DFT results

Li2O (No. 225) / PET-OMAD, Reuss's bound at 300 K, on a structure that the potential relaxed and DFT didn't / incompressibility 72 GPa; vs lab value: bulk modulus 75 GPa (antifluorite (alpha), powder XRD under pressure)